Simulation summary

Measurements on bulk Si3N4 (Fd-3m) find a band gap of 4.85 eV (powder, soft X-ray emission and absorption). MS2 predicts that the (0001) surface plane of β-Si3N4 (space group P63/m) (4.4 Å film) has a calculated direct band gap of 1.595 eV. HSE06@PBE predicts that the (100) surface plane of Sr2CN2Cl2 (space group C2/m) (4.8 Å film) has a calculated direct band gap of 4.822 eV. DFT-PBEsol gives the (11-20) surface plane of ordered Cd0.5Zn0.5Te (space group P3m1) (6.6 Å film) a calculated direct band gap of 2.003 eV. HSE06@PBE gives the (11-20) surface plane of Ga2AlP3 (space group P3m1) (3.9 Å film) a calculated direct band gap of 2.893 eV. DFT (LDA) predicts that a sheet of SiSSe (space group P3m1) (3 layers) has a calculated direct band gap of 0.932 eV. optB88-vdW predicts that a two-dimensional (2D) nanosheet of PtS2 (space group P-3m1) (1 layer) has a calculated direct band gap of 1.908 eV. LAK predicts that the (110) surface plane of Na2PS3 (space group C2/m) (11.1 Å film) has a calculated direct band gap of 3.845 eV. HSE06@PBE gives a two-dimensional (2D) nanosheet of ordered Zn0.25Cd0.75Se (space group I-42m) (3 layers) a calculated direct band gap of 1.905 eV.